Calculated properties

DFT (PBE) run on gallium-I, +3.6% biaxial strain in the (100) plane (remark: without LO-TO splitting) finished: ω_max(Γ) = 210 cm^-1; vs experiment: unstrained Ga (Cmce): highest zone-centre phonon 246 cm⁻¹ (Raman scattering)
DFT-LDA run on Sc2In2GaN5 (R3m) (remark: without LO-TO splitting) finished: ω_max(Γ) = 635 cm^-1
DFT-LDA run on orthorhombic Sc2In3Al3N8 (Cmm2) (remark: without LO-TO splitting) finished: ω_max(Γ) = 708 cm^-1
MACE-MPA-0 (machine-learned potential) run on trigonal HgCdSe2 (P3m1), at 1 GPa (remark: without LO-TO splitting) finished: ω_max(Γ) = 166 cm^-1
DFT-LDA run on WC-type niobium nitride, +1.5% biaxial strain in the (0001) plane (remark: without LO-TO splitting) finished: ω_max(Γ) = 546 cm^-1
SevenNet-0 (machine-learned potential) run on tetragonal CdMg5Sb4 (P-42m) (remark: without LO-TO splitting) finished: ω_max(Γ) = 250 cm^-1
PBE+D3(BJ) run on γ-indium monoselenide (R3m) (remark: without LO-TO splitting) finished: ω_max(Γ) = 223 cm^-1; vs experiment: highest zone-centre phonon 225 cm⁻¹ (γ (3R), single crystal, A1 nonpolar mode, Raman scattering)
r2SCAN meta-GGA run on rutile-type silica, +2.4% uniaxial strain along [110], other dimensions held (remark: without LO-TO splitting) finished: ω_max(Γ) = 933 cm^-1; vs experiment: unstrained SiO2 (rutile (stishovite), P42/mnm): highest zone-centre phonon 967 cm⁻¹ (Raman scattering)
DFT (PBEsol) run on cubic FeMn (Pm-3m), at 10 GPa (remark: without LO-TO splitting) finished: ω_max(Γ) = 279 cm^-1
DFT (PBEsol) run on trigonal CsKHfF6 (P3m1) (remark: without LO-TO splitting) finished: ω_max(Γ) = 578 cm^-1
PET-MAD-S 1.6+D3(BJ) (machine-learned potential) run on BiSbS3 (R3m) (remark: without LO-TO splitting) finished: ω_max(Γ) = 284 cm^-1
DFT (PBE) run on trigonal Al3P2Sb (P3m1), on the lattice of Ga3P2Sb (remark: without LO-TO splitting) finished: ω_max(Γ) = 423 cm^-1
rigid-ion Morse (force field) run on cubic calcium stannate (Pm-3m), on the lattice of CaTiO3 (remark: without LO-TO splitting) finished: ω_max(Γ) = 980 cm^-1
DFT (PBE) run on tetragonal CdZn2Te3 (I-4m2), +1.5% shear strain between [001] and [110] (remark: without LO-TO splitting) finished: ω_max(Γ) = 176 cm^-1
DFT (PBE) run on In2TeSe, 2D sheet (remark: without LO-TO splitting) finished: ω_max(Γ) = 209 cm^-1
DFT (PBE) run on rock salt titanium nitride (Fm-3m) (remark: without LO-TO splitting) finished: ω_max(Γ) = 506 cm^-1